Calculated properties

When IrSBr (Pmmn, #59) is calculated with HSE, the calculated bandgap is 1.12 eV.
We ran a learned potential, on a structure that the potential relaxed and DFT didn't on KTl₃ (Pm-3m, #221) and found that its equilibrium volume V_0 from ML force field relaxation only (no DFT relaxation) is 29.36 Å³ per atom, its ΔE_f with both energy and relaxation from an ML potential instead of DFT is -0.043 eV atom⁻¹ and its machine-learned force field energy above the hull of competing phases (MLFF-optimised geometry, not optimised by DFT) is 73 meV/atom.
We ran r2SCAN+rVV10 on MgWO4 (P21212) and found that its volume per atom is 10.8 Å³ per atom. In the lab, MgWO4 (P2/c) shows a volume of 11.00 Å³/atom (diffraction).
When Rb₂O₂H(OH)·H₂O (Pm, #6) is calculated with r2SCAN+rVV10, the formation energy is -1.12 eV atom⁻¹.
When B2 TlBr is calculated with r2SCAN, of the electrons alone, at long wavelengths, the optical anisotropy Δn is 0.000 and the refraction index is 2.381. Experimentally, it has a refractive index of 2.418 (cubic, at 589 nm).
When Ba₂OTe (P4/nmm, #129) is calculated with HSE, the calculated bandgap is 2.64 eV. Experimentally, it has an optical gap of 2.93 eV (for light polarised perpendicular to c, at an unstated temperature, by optical absorption, on a thin flake of a single crystal).
When Cu₂InCrS₄ (Pm, #6) is calculated with r²SCAN, the D_calc is 4.88 g cm⁻³, the ΔE vs. competing phases is 71 meV/atom and the cohesion energy is 3.83 eV atom⁻¹.
We ran r2SCAN+rVV10 on LuZr₂N (R3m, #160) and found that its D_calc is 8.24 g cm⁻³, its cohesion energy is 6.33 eV atom⁻¹ and its N(E_F) is 0.485 per eV per atom.
We ran G0W0@r2SCAN (with r2SCAN's spin-orbit coupling added) on SrBiO₂Br (Cmcm, #63) and found that its calculated lowest direct energy gap at the G0W0 level including spin–orbit interaction is 4.81 eV and its calculated direct QP gap minus fundamental QP gap (G_0W_0, SOC included) is 0.06 eV.
When PtSnSe (P2₁3, #198) is calculated with r²SCAN, the high-frequency dielectric constant is 21.84, the frequency of the lowest-lying optical mode is 84 1/cm, the ω_max(Γ) with LO–TO splitting is 207 1/cm, the greatest of the three principal refractive indices is 4.67 and the average transverse effective charge of platinum is -2.72 e.
When Tl2ZrF6 (P-3m1) is calculated with HSE, the calculated bandgap is 5.98 eV.
When Ba₂BN₂Cl (R-3m, #166) is calculated with r²SCAN, the high-frequency dielectric constant is 3.39.
When Ca₂Rh₃Sb (R-3m, #166) is calculated with r²SCAN, the net magnetization is 0.00 Bohr magnetons per atom.
We ran r2SCAN+rVV10 on La3WN5 (I4/mcm) and found that its volume per atom is 15.6 Å³ per atom.
We ran HSE on TlIn₃I₄ (Pmm2, #25) and found that its calculated smallest valence-to-conduction band separation at the same k-point is 1.78 eV.
When TaWTe₄ (P-6m2, #187) is calculated with rev-vdW-DF2, the net magnetization is 0.00 Bohr magnetons per atom.
When Na₂SiN₂ (Ibam, #72) is calculated with r²SCAN, the D_calc is 2.74 g cm⁻³, the ΔE vs. competing phases is -22 meV/atom and the cohesion energy is 4.05 eV atom⁻¹.
When Na₂Nb₄O₁₁ (P1, #1) is calculated with at 0 K, r2SCAN, the max. clamped EO coefficient r_ij is 102.96 pm/V, the maximum clamped electro-optic figure of merit n³r is 1124.7 pm/V and the n³r^S/ε in the optimum orientation (ε ∥ applied field) is 14.91 pm/V.
When CuBO₂ (I-42d, #122) is calculated with HSE, the formation energy is -1.59 eV atom⁻¹.
We ran r²SCAN on Na2Dy3O(BO3)3 (Cm) (remark: 4f moments left out) and found that its net magnetization is 0.00 Bohr magnetons per atom.
We ran PBEsol, fully quasi-harmonic on SrNdBi₆ (Fm-3m, #225) and found that its full-QHA α_V/3 at 300 K (PBEsol) is 25.7 ppm/K.
We ran r²SCAN on Lu₃Ni₂Ir₄B₃ (C2, #5) and found that its D_calc is 13.88 g cm⁻³, its cohesion energy is 6.52 eV atom⁻¹ and its N(E_F) is 0.41 per eV per atom.
When CsK₂CuSi₄ (Ama2, #40) is calculated with GGA-PBEsol, the formation energy is -0.05 eV atom⁻¹.
When Au₆Cd₇F₂ (Immm, #71) is calculated with r2SCAN+rVV10, the volume per atom is 17.5 Å³ per atom.
We ran r²SCAN on Hg₂In₄SeS₇ (R3m, #160) and found that its D_calc is 5.80 g cm⁻³, its ΔE vs. competing phases is 7 meV/atom and its cohesion energy is 3.04 eV atom⁻¹.
We ran r²SCAN on TiNbB₄ (Immm, #71) and found that its D_calc is 5.73 g cm⁻³, its ΔE vs. competing phases is -4 meV/atom, its cohesion energy is 6.93 eV atom⁻¹ and its N(E_F) is 0.24 per eV per atom.
When Na2SnAs2 (I-42d) is calculated with r2SCAN+rVV10, the D_calc is 3.94 g cm⁻³ and the cohesion energy is 2.80 eV atom⁻¹.
When tetragonal TlS (I4/mcm) is calculated with r²SCAN, the net magnetization is 0.00 Bohr magnetons per atom.
We ran r²SCAN on LiRh₂Sn (Fm-3m, #225) and found that its volume per atom is 14.5 Å³ per atom.
When Pd₃Pb₂S₂ (I2₁3, #199) is calculated with r²SCAN, the net magnetization is 0.00 Bohr magnetons per atom.
We ran PET-MAD, anharmonic (SCPH), on a structure that the potential relaxed and DFT didn't on Ca₃SbN (Pm-3m, #221) (temperature: 300) and found that its MLIP-based SCPH lowest static phonon frequency of the superlattice at 300 K is 55 1/cm, its static frequency of the softest cell-doubling mode at 300 K (SCPH, machine-learned potential) is 74 1/cm, its static frequency of the lowest-lying zone-centre optic mode, provided it is polar, at 300 K by SCPH with a machine-learning interatomic potential is 116 1/cm, its degree of anharmonicity σ at 300 K from SCPH with a machine-learning potential is 0.20, its SCPH phonon free energy at 300 K using a machine learning interatomic potential is -9.8 meV/atom and its onset temperature of phonon stability (SCPH, ML potential) is 0.0 K.
When Sr₂Pt (Fm-3m, #225) is calculated with r²SCAN, the formation energy is -0.71 eV atom⁻¹.